First-principles data

Within PBEsol, MoSi2-type AlAu₂ is found to have an E_form of -0.35 eV/atom. Measurements on AlAu2 (γ) find a formation enthalpy of -104.7 kJ/mol.
HfSSe₃Zr (space group P3m1, trigonal) (+1.5% equibiaxial strain in (0001), other strain components zero) was studied in PBE+D3(BJ), where its energy relative to the unstrained structure equals 4.592 meV per atom and its mean in-plane normal stress in the tension-positive convention equals 2.080 GPa.
Within r2SCAN, spinel CoO₄Rh₂ is found to have a magnetization M of 0.43 μB/atom.
the Ru-Al compound RuAl₂ (space group P-3m1, trigonal) was studied in r2SCAN, where its density of states N(E) averaged over approximately E_F ± 0.2 eV equals 0.511 states/eV per atom and its avg. Fermi velocity v_F equals 5.887 10⁵ m/s.
Within PBEsol, CdMg5Se6 (space group P3m1) (remark: without LO-TO splitting) is found to have a highest phonon wavenumber at q = 0 (without LO–TO splitting) of 319 1/cm.
V2SeS (space group Pmmn) (+1.6% biaxial strain in the (010) plane, other dimensions held) was studied in PET-OMAD-S (machine-learned potential), where its energy relative to the unstrained structure equals 6.242 meV per atom and its mean in-plane normal stress in the tension-positive convention equals 4.196 GPa.
the Mg-Cr-Ir compound Mg₈Cr₂Ir₁₅ (space group C2/m, monoclinic) was studied in PBE, where its cell length a equals 18.68 Å, its unit-cell edge length b equals 5.205 Å, its c equals 8.525 Å and its angle β between the conventional lattice vectors a and c equals 96.40 deg.
Within revPBE, the tantalum lead selenide TaPbSe₂ (space group P-6m2, hexagonal) (at 4 GPa) is found to have a density of states N(E) averaged over approximately E_F ± 0.2 eV of 0.418 states/eV per atom and an avg. Fermi velocity v_F of 4.997 10⁵ m/s.
Nb2Re2S5Se3 (space group P3m1) was studied in PBE+D3(BJ), where its atomic volume equals 18.7 Å³ per atom.
F₂Ge (space group P4₂/mnm, tetragonal) was studied in PBE0@PBE, where its calculated energy gap equals 4.85 eV.
matlockite (PbFCl) (space group P4/nmm) (at 2 GPa) was studied in PET-OMat-S (machine-learned potential), where its atomic volume equals 20.3 Å³ per atom. In the lab, PbFCl (P4/nmm) at ambient pressure shows a volume of 20.32 Å³/atom (diffraction).
Within PBE, MgMnO3 (space group Pm-3m) is found to have a largest on-site spin moment of 2.558 μB. Experiment gives MgMnO3 (R-3) an ordered moment of 2.527 μB (for Mn, 3 K, powder neutron diffraction).
Mo₂SSe₂Te (space group P3m1, trigonal) (ordering with P3m1 symmetry, 27% of pairs unlike) was studied in rev-vdW-DF2, where its E_rel (reference: P3m1 ordering, 8% unlike pairs) equals 2.533 meV per atom.
Within PBEsol, CoAl (space group C2/m) is found to have a density of states N(E) averaged over approximately E_F ± 0.2 eV of 0.775 states/eV per atom, a degree of spin polarisation around E_F of -14.43 % and a largest on-site spin moment of 0.336 μB.
Within PBEsol, O₂SeSnTi (space group Pmm2, orthorhombic) is found to have a d_max from Se to its first coordination shell of 2.704 Å.
Within PBEsol, a freestanding sheet of tungsten molybdenum oxide WMoO₆ (remark: doubtful) is found to have a work function of 7.93 eV.
Within r2SCAN+rVV10, CO₄Sn (space group Cc, monoclinic) (remark: doubtful: it includes the strain energy of another functional's geometry) is found to have an E_form of -1.35 eV/atom.
Within PBEsol, the cesium nickel oxide Cs₂NiO₂ (space group I4/mmm, tetragonal) is found to have an atomic volume of 25.4 Å³ per atom.
PtS2 (space group P-3m1) (+2% biaxial strain in the (0001) plane) was studied in GFN1-xTB (tight binding), where its energy relative to the unstrained structure equals 2.146 meV per atom and its mean in-plane normal stress in the tension-positive convention equals 1.356 GPa.
Within r2SCAN, the cesium iron fluoride Cs₃FeF₆ (space group Fm-3m, cubic) is found to have a magnetization M of 0.50 μB/atom.
Within rigid-ion Morse (force field), stishovite (O₂Si) (space group P4₂/mnm, tetragonal) is found to have an energy relative to the C2221 phase of 195.7 meV per atom.
Within PET-OMat-S (machine-learned potential), CsCl-type MnHg (space group Pm-3m) is found to have an atomic volume of 18.5 Å³ per atom. Experiment gives it a volume of 18.21 Å³/atom (diffraction).
Within HSE06@PBE, Bi₄IO₄P (space group C2/m, monoclinic) is found to have a calculated energy gap of 0.84 eV.
Within MACE-MPA-0 (machine-learned potential), BaSr2Ru3O9 (space group P4/mmm) (+1% biaxial strain in the (100) plane) is found to have an energy relative to the unstrained structure of 1.604 meV per atom and a mean in-plane normal stress in the tension-positive convention of 1.965 GPa.